Calculated properties

| crystal | space group | case | functional | theoretical E<sub>gap</sub> [eV] | experiment |
|---|---|---|---|---|---|
| MgMoO4 | C2/c | - | DD-PBE0 | 5.0 | MgMoO4 (C2/m): optical gap = 4.97 eV (the energy at which the edge's Urbach tails converge, from 100 to 500 K, by optical absorption, on a single crystal) |
| Al<sub>7</sub>GaN<sub>8</sub> | Cmmm, orthorhombic | (001) in-plane biaxial strain of -1% | DFT-HSE06 | 5.0 | - |
| Ba<sub>4</sub>NiZn | P4/mmm, tetragonal | - | DFT-HSE06 | 0.0 | - |
| Ag<sub>2</sub>Rh<sub>3</sub>Sb | P-3m1, trigonal | (0001) in-plane biaxial strain of -1.2% | rMS-RPBEl | 0.0 | - |
| AgPS | Pnma, orthorhombic | at a pressure of 3 GPa | HISS | 1.2 | - |
| LaMgNi<sub>2</sub>P<sub>2</sub> | P-3m1, trigonal | - | DFT-HSE06 | 0.0 | - |
| AgBr<sub>3</sub> | R-3m, rhombohedral | - | DFT-HSE06 | 1.5 | - |
| Ag<sub>2</sub>BaCaP<sub>2</sub> | P-3m1, trigonal | - | evGW0@r²SCAN | 0.3 | - |
| Al<sub>3</sub>As<sub>2</sub>GaN<sub>2</sub> | Cmm2, orthorhombic | - | DFT-PBEsol | 0.0 | - |
| EuSeSnTe | R-3m, rhombohedral | - | AM05+U+SOC | 0.3 | - |
| Rb2InGaH4 | Amm2 | on the lattice of K2InGaH4 | TASK | 2.1 | - |
| Pd<sub>3</sub>Zn | P-6m2, hexagonal | - | DFT-HSE06 | 0.0 | - |
| Ge<sub>2</sub>O<sub>7</sub>Y<sub>2</sub> | P2<sub>1</sub>/m, monoclinic | - | DD-RSH-CAM | 7.5 | - |
| CHfN<sub>2</sub>Zr<sub>3</sub> | Imm2, orthorhombic | in the HfNb<sub>3</sub>CN<sub>2</sub> lattice | DFT-HSE06 | 0.0 | - |
| AlGaRu<sub>2</sub> | P4/mmm, tetragonal | - | DFT-HSE06 | 0.0 | - |
| Cl<sub>3</sub>F<sub>3</sub>GaTl | P1, triclinic | - | BLYP | 0.6 | - |